Mo
functional: PBEsol
volume per atom: 15.4 Å^3/atom
experiment: volume 15.57 Å³/atom (diffraction)

N2NbV (P63/mmc)
functional: PBE
volume per atom: 9.8 Å^3/atom

ordered Si0.5Ge2.5N4 (Pm), +0.8% biaxial strain in the (001) plane
functional: SevenNet-l3i5+D3(BJ) (machine-learned potential)
volume per atom: 12.2 Å^3/atom

ordered TiSeS0.5Te0.5 (P3m1), at 4 GPa
functional: PBE+D3(BJ)
volume per atom: 19.9 Å^3/atom

AsIn (P63/mmc)
functional: PET-OMat-S (machine-learned potential)
volume per atom: 24.1 Å^3/atom
experiment: AsIn (F-43m): volume 27.79 Å³/atom (diffraction)

TaW2ZrS8 (Pmm2)
functional: GFN1-xTB (tight binding)
volume per atom: 17.8 Å^3/atom

wurtzite TeZn
functional: PBEsol
volume per atom: 27.9 Å^3/atom
experiment: volume 27.59 Å³/atom (diffraction)

N2TaW (Pmm2), +1.5% biaxial strain in the (001) plane
functional: MACE-MPA-0 (machine-learned potential)
volume per atom: 10.5 Å^3/atom

CSi (Pmma)
functional: optB88-vdW
volume per atom: 10.9 Å^3/atom
experiment: CSi (R3m): volume 10.33 Å³/atom (diffraction)

HfV2Si3 (Cmmm)
functional: PBEsol
volume per atom: 14.1 Å^3/atom

NaScTe2 (I4/mcm), at 1 GPa
functional: PBE+D3(BJ)
volume per atom: 27.9 Å^3/atom

LiBiTiSnO6 (R3)
functional: PBEsol
volume per atom: 11.9 Å^3/atom